Simulation summary

Calculations on Pb2SiO4 (space group Pnma, orthorhombic) (at p = 2.5 GPa) with AM05 yield a theoretical band gap of 3.08 eV.
With HSE06+D3(BJ), we obtain for C14H4S12 (space group P-1, triclinic) (under biaxial strain of -1% in the (001) plane) a theoretical band gap of 2.00 eV.
Calculations on VPd7 (space group Fm-3m, cubic) with vdW-DF-cx yield a theoretical band gap of 0.00 eV.
With WC, we obtain for TaNb3Ni8 (space group P3m1, trigonal) a theoretical band gap of 0.00 eV.
Calculations on MgSn3O4 (space group P4mm, tetragonal) with revTPSS yield a theoretical band gap of 0.95 eV.
Calculations on Ag3AsO4 (space group R3c) (-0.5% uniaxial strain along [11-20]) with SCAN yield a theoretical band gap of 0.26 eV. As measured, unstrained Ag3AsO4 (P-43n) has a band gap of 1.6 eV (powder).
With HSEsol+SOC, we obtain for W2Ru5Cu (space group Amm2, orthorhombic) a theoretical band gap of 0.00 eV.
With DFT-HSE06, we obtain for SiO2 (space group I41/amd, tetragonal) (+1% [100] uniaxial strain) a theoretical band gap of 7.42 eV. When unstrained SiO2 (quartz, P3121) is measured, the band gap is 9.0 eV (approximate).
Calculations on SrP (space group C2/m, monoclinic) with DFT-HSE06 yield a theoretical band gap of 0.00 eV.
Calculations on Cu2CdGeSe2Te2 (space group C2, monoclinic) with DFT-HSE06 yield a theoretical band gap of 0.83 eV.
Calculations on Hf5Te4 (space group I4/m) (+4.5% shear strain between [001] and [100]) with DFT (LDA) yield a theoretical band gap of 0.00 eV.
With r²SCAN+SOC, we obtain for IrRh6Zn (space group P4/mmm, tetragonal) a theoretical band gap of 0.00 eV.